Calculated properties

MACE-MPA-0 (machine-learned potential) run on Sc₂AlN₃ (P3̄m1) finished: volume = 10.5 Å³ per atom
PET-OMAD-S (machine-learned potential) run on ordered W₀.₅Mo₀.₅N (P3̄m1), under 8 GPa finished: volume = 9.7 Å³ per atom
MS2 run on Ge₃SSeTe (P3m1) finished: volume = 22.6 Å³ per atom
DFT-LDA run on ZnIn2P2Br2 (R3m) finished: volume = 26.4 Å³ per atom
PET-OMAD-S (machine-learned potential) run on Co₃NiSi₈ (R3̄m) finished: volume = 12.6 Å³ per atom
DFT (PBE) run on IrAu3N (Pm-3m) finished: volume = 16.0 Å³ per atom
optB88-vdW run on Ge3S2Se (Immm) finished: volume = 22.0 Å³ per atom
PET-MAD-S 1.6 (machine-learned potential) run on ZnBi (Pbca), +4.5% biaxial strain in the (001) plane finished: volume = 28.2 Å³ per atom; vs experimental value: unstrained ZnBi (P63mc): volume 33.44 Å³/atom (diffraction)